Q: What does MACE-MPA-0 (machine-learned potential) give for Cd3SbI3 [Pm, No. 6]?
A: The volume is 43.5 Å³ per atom.

Task: estimate the DFT (PBEsol) result for YNi2 [Fd-3m].
Answer: volume 14.7 Å³ per atom
As measured, YNi2 (Fd-3m) has a volume of 15.36 Å³/atom (diffraction).

Q: What does DFT (r2SCAN) give for α-quartz GeO2 [P3121, No. 152] (-3% uniaxial strain along [0001])?
A: The volume is 13.4 Å³ per atom.
Experiment gives unstrained GeO2 (P3221) a volume of 13.53 Å³/atom (diffraction).

Task: estimate the PET-MAD-S 1.6 (machine-learned potential) result for CuAgAl2Te4 [Ama2].
Answer: volume 29.3 Å³ per atom

Q: What does DFT (PBEsol) give for Sc3Zn4Si4 [Immm, No. 71]?
A: The volume is 15.9 Å³ per atom.

Q: What does r2SCAN+rVV10 give for C16H11ClO [P1, No. 1]?
A: The volume is 9.8 Å³ per atom.
In the lab, it shows a volume of 10.22 Å³/atom (100 K, diffraction).

Q: What does DFT (PBEsol) give for W3BC3 [Imm2, No. 44]?
A: The volume is 9.9 Å³ per atom.

Q: What does DFT (r2SCAN) give for CsV2S2O [P4/mmm, No. 123]?
A: The volume is 19.9 Å³ per atom.

Q: What does PET-OMat-S (machine-learned potential) give for NbV4Co5 [P4/mmm, No. 123]?
A: The volume is 12.2 Å³ per atom.

Q: What does DFT (PBEsol) give for Co4Mo3 [I4/mmm, No. 139]?
A: The volume is 12.3 Å³ per atom.

Task: estimate the PET-OMat-S (machine-learned potential) result for Ru6Zn5Sn [Cmmm].
Answer: volume 14.4 Å³ per atom

Task: estimate the DFT (r2SCAN) result for Cs2PbClI3 [Immm].
Answer: volume 49.9 Å³ per atom

Task: estimate the EAM (force field) result for WCo7 [Fm-3m].
Answer: volume 11.9 Å³ per atom

Q: What does DFT (r2SCAN) give for TlZn2I5 [C2, No. 5]?
A: The volume is 41.4 Å³ per atom.

Task: estimate the DFT (r2SCAN) result for In5AlSb6 [C222].
Answer: volume 34.2 Å³ per atom

Task: estimate the hybrid DFT (HSE06) result for In2SnC [P63/mmc, No. 194].
Answer: volume 19.7 Å³ per atom

Q: What does DFT (r2SCAN) give for Zr2Co2Ni [Immm, No. 71] (-0.8% biaxial strain in the (001) plane)?
A: The volume is 14.8 Å³ per atom.

Task: estimate the DFT (PBEsol) result for Ni5LiP [P4/mmm, No. 123].
Answer: volume 10.9 Å³ per atom

Q: What does DFT (r2SCAN) give for Cd2AsN3 [Cmc21, No. 36]?
A: The volume is 14.1 Å³ per atom.

Task: estimate the DFT (PBEsol) result for CoNiGe2Si2 [R3m, No. 160].
Answer: volume 13.7 Å³ per atom

Task: estimate the PET-OMat-S (machine-learned potential) result for Ag2Ni5 [I4/mmm, No. 139].
Answer: volume 12.7 Å³ per atom

Q: What does MS0 give for Cd5HgS5Te [P3m1, No. 156] (at 4 GPa)?
A: The volume is 25.4 Å³ per atom.

Q: What does SevenNet-l3i5 (machine-learned potential) give for NiCo6Ge [P-6m2] (-0.75% biaxial strain in the (0001) plane)?
A: The volume is 11.1 Å³ per atom.

Task: estimate the DFT (r2SCAN) result for AgCuAl2S4 [I-42m] (+1.5% biaxial strain in the (001) plane).
Answer: volume 19.8 Å³ per atom